SevenNet-l3i5 (machine-learned potential) gives PbIr2Sc [Fm-3m, cubic] a formation energy per atom of -0.33 eV per atom.

HSEsol gives CuPSe [Pmn21, orthorhombic] a mean atomic volume of 17.2 Å³/atom.

DFT-r2SCAN predicts that monoclinic nickel tungstate (+1.5% biaxial (010) strain at constant perpendicular cell length) (remark: not the ground state) has a theoretical energy gap of 1.75 eV. In experiments on NiWO4 (P2/c), the optical gap is 3.0 eV (from a Tauc plot that assumes an indirect gap, at room temperature, by optical absorption, on a platelet of compacted powder).

DFT-PBEsol predicts that ordered In0.5Al0.5P0.5Sb0.5 [Pmm2, orthorhombic] (6 GPa) has a mean atomic volume of 24.7 Å³/atom.

DFT-PBEsol gives zirconium monogermanide [Fm-3m, cubic] a mean density of states in a window of roughly ±0.2 eV centred on EF of 0.251 states/eV per atom, a Fermi-surface average of vF of 4.671 10⁵ m/s, a directionally averaged bare plasma frequency of 2.703 eV and a ρ0λ averaged over transport directions of 34.49 10⁻¹⁶ Ω m².

DFT-PBEsol gives Zn4AsPN6 [Cm, monoclinic] (ε_biax = +1% in the (010) plane) a lowest zone-center optical phonon frequency (negative if imaginary) of 122.8 cm^-1, a mean electronic dielectric constant ε∞ of 5.949 and a zero-frequency electronic refractive index (directional average) of 2.439.

DFT-PBEsol gives ordered Ba1.5Sr0.5HfSe3S [C2, monoclinic] a mean atomic volume of 31.2 Å³/atom.

DFT-r2SCAN predicts that Cs2N3I [P4/mbm] has a formation energy per atom of -0.80 eV per atom.

DFT-PBEsol gives ordered Sc0.5In0.5N [Pmn21, orthorhombic] a theoretical minimum direct band gap of 1.602 eV.

DFT-r2SCAN gives CdPtTaLi [F-43m, cubic] a mean atomic volume of 15.9 Å³/atom.

WC predicts that AgNaCu2Se2 [P-3m1] (remark: doubtful: it includes the strain energy of another functional's geometry) has a formation energy per atom of -0.30 eV per atom.

TPSS gives Co3Si [Pm-3m, cubic] (+1.5% biaxial (111) strain at constant perpendicular cell length) a mean density of states in a window of roughly ±0.2 eV centred on EF of 1.358 states/eV per atom, a Fermi-surface average of vF of 1.683 10⁵ m/s, an electron spin polarization in an energy window around EF of -78.06 % and a maximum local spin moment of 1.093 Bohr magnetons.

DFT-PBEsol gives InV4C2As [P-6m2, hexagonal] a compression modulus of 189 GPa.

DFT-r2SCAN predicts that ZrCdRb2O4 [I-4, tetragonal] has a cell length a of 6.195 angstrom, a cell length c of 8.325 angstrom, a ρ of 4.558 g/cm3, a mean nearest-neighbor separation of 2.226 angstrom and a Rb–neighbour distance averaged over the 4 closest atoms of 2.883 angstrom.

r2SCAN+D3(BJ) predicts that 3R-tungsten disulfide (0.5 GPa) (remark: without LO-TO splitting) has a maximum zone-center phonon frequency (no LO-TO splitting) of 439 cm^-1. In the lab, WS2 (P63/mmc) shows a highest zone-centre phonon of 438 cm⁻¹ (at 300 K, by infrared reflectance, on a pressed pellet).

PBEsol+D3(BJ) predicts that SrCO3 [R3m] (+1% uniaxial strain along [1-100]) (remark: without LO-TO splitting) has a maximum zone-center phonon frequency (no LO-TO splitting) of 1440 cm^-1. Experiment gives unstrained SrCO3 (Pnma) a highest zone-centre phonon of 1546 cm⁻¹ (298 K, Raman spectroscopy).

DFT-HSE06 predicts that aluminum nitride [R3m, rhombohedral] has a theoretical energy gap of 5.12 eV. Experimentally, AlN (adamantine, P63mc) has a band gap of 6.2 eV (300 K).

PET-OMat-S (machine-learned potential) predicts that MgCd2CuO4 [R3m] has an elastic stiffness coefficient c44 of 14.44 GPa, a Poisson's ratio from the Hill-averaged bulk and shear moduli of 0.404, an isotropic aggregate VP of 4.827 km s⁻¹, a polycrystalline transverse sound velocity of 1.940 km s⁻¹ and a Debye temperature from elastic constants of 268.9 K.

PET-OMat-S (machine-learned potential) gives ZnSr2Ba2 [P4/mmm, tetragonal] a formation energy per atom of -0.02 eV per atom.

PET-MAD-S 1.6+D3(BJ) (machine-learned potential) predicts that ordered Cs0.5Rb0.5Li2As0.5P0.5 [Pmm2, orthorhombic] has a formation energy per atom of -0.70 eV per atom.

PET-MAD-S 1.6 (machine-learned potential) gives Al3Ga4N5P2 [Cm, monoclinic] a formation energy per atom of -0.70 eV per atom.

DFT-r2SCAN gives GaSr2O4 [I4/mmm, tetragonal] (in the unit cell of Sr2AlO4) (remark: doubtful: the average over energy may be far from the value at the Fermi level itself, and can even change the other way) a mean density of states in a window of roughly ±0.2 eV centred on EF of 1.355 states/eV per atom.

r2SCAN+SOC gives PtIr2Cu3 [P-6m2] (+2.25% biaxial strain in the (0001) plane) a mean atomic volume of 13.7 Å³/atom.

DFT (LDA) gives NbRb2CsSe3Te [Cm, monoclinic] (uniaxial [010] strain of +2%) a theoretical energy gap of 1.74 eV.